With GLLB-SC, we obtain for Sn3Ge6SeS5Te3 in P31m (remark: doubtful) a harmonic average of the effective mass of holes over crystal directions of 0.328 m0. Calculations on silicon carbide in Cm with PBE (remark: doubtful) yield a DOS near EF (about ±0.4 eV) of 0.131 states/eV per atom. Measurements on bulk LiCl (Fm-3m) find a band gap of 9.4 eV. Calculations on the (001) surface of B1 lithium chloride (7.7 Å thick film) with PBE+D3 yield a calculated energy band gap of 6.30 eV. With PBEsol, we obtain for the (10-10) surface of wurtzite AlN in P63mc (8.1 Å film) an E_surf of 2.29 J m-2.